Simulation summary

CaZnOS in P63mc, on the r2SCAN structure by LC-ωPBE → theoretical electronic band gap 9.03 eV [experiment: band gap 3.7 eV (hexagonal)]
Co1 Sc2 in I4/mcm by r²SCAN+rVV10 → cell parameter a 6.302 angstrom, unit cell dimension c 5.601 angstrom [experiment: a = 6.375, c = 5.616 Å (CuAl2 type)]
Pb2(VO)3(SeO3)5 in Pnma by RPBE (remark: it relaxed far from the starting structure; in its own antiferromagnetic order) → total magnetic moment per atom 0.00 μB per atom
A15 Ti₃Au by r²SCAN+rVV10 → volume 16.3 Å³ per atom [experiment: volume 16.54 Å³/atom (diffraction)]